MgSnAs2 (space group R3m), (11-20) surface, 4.3 Å film by r²SCAN => IP 5.6 eV
KLiAu2S2 (space group Amm2), (010) surface, 14.7 Å film by HSE06@PBE (remark: doubtful: the cells may differ in a second way, such as a distortion that only some of them made, so their differences needn't come from the stated change) => electron affinity 2.9 eV
Mn2AlB2 MAB phase, substitutional Mo impurity at the Mn site, with 10% molybdenum by GGA-PBEsol => unit-cell parameter a 2.891 angstrom, lattice parameter b 11.05 angstrom, unit-cell edge length c 2.848 angstrom, mean distance between the dopant and its 6 nearest neighbours 2.220 angstrom, relative variation of the volume per atom 2.956 %
tetragonal S1 Se1 Zn2 (space group P-4m2, No. 115) by SevenNet-l3i5 (machine-learned potential) => cell volume per atom 22 Å³/atom
trigonal Al1 As1 Ga1 P1 (space group P3m1, No. 156) by PET-OMAD-S (machine-learned potential) => cell volume per atom 22 Å³/atom
chalcopyrite CdSnAs2 (space group I-42d, No. 122), (110)-oriented surface, 8.6 Å thick by GGA-PBEsol => computed direct band gap 0.741 eV [measured: bulk CdSnAs2 (chalcopyrite, I-42d): band gap = 0.26 eV (0 K)]
Pb2SnSe3 (space group P-3m1), (11-20) surface, 8.5 Å film by DFT-LDA => IP 4.7 eV
tetragonal N3 Ti2 V1 (space group I4/mmm, No. 139), substitutional Co impurity at the vanadium site, sublattice concentration 1/5 by r²SCAN => substitution energy E_sub 3.0 eV
trigonal Al2 Ga1 N3 (space group P3m1, No. 156), substitutional Zn impurity at the Al site (site 3 of 4), sublattice concentration 1/16 by GGA-PBEsol => substitution energy E_sub 4.5 eV
hexagonal C2 Hf1 Zr1 (space group P-6m2, No. 187) by GGA-PBEsol => cell volume per atom 12 Å³/atom
monoclinic Bi1 S1 Sb1 Se1 Te1 (space group P2/m, No. 10) by PBE+D3(BJ) => electron band mass 0.14 m_e
tetragonal Ba1 S2 Te1 (space group P-421m, No. 113), (100)-oriented surface, 14.4 Å thick by r²SCAN => IP 5.5 eV
monoclinic Al4 As2 P1 Sb1 (space group Pm, No. 6) by DFT-LDA => cell volume per atom 23 Å³/atom
Mg3Zn2O5 (space group I4/mmm), (110) surface, 6.4 Å film by GGA-PBEsol => electron affinity 2.8 eV
hexagonal In1 Te1 (space group P63/mmc, No. 194), 2D sheet, 1 ML by r2SCAN+D3(BJ) => computed E_gap 2.0 eV [measured: In1 Te1 (P63/mmc): band gap = 1.8 eV (film, 2 layers, scanning tunnelling spectroscopy)]
trigonal Mo1 Se4 Te4 W3 (space group P3m1, No. 156), neutral W-on-Te antisite defect (site 1 of 4), supercell size: 36 atoms by GGA-PBE (remark: doubtful) => total magnetic moment per cell 0.225 μB, largest on-site spin moment 0.105 μB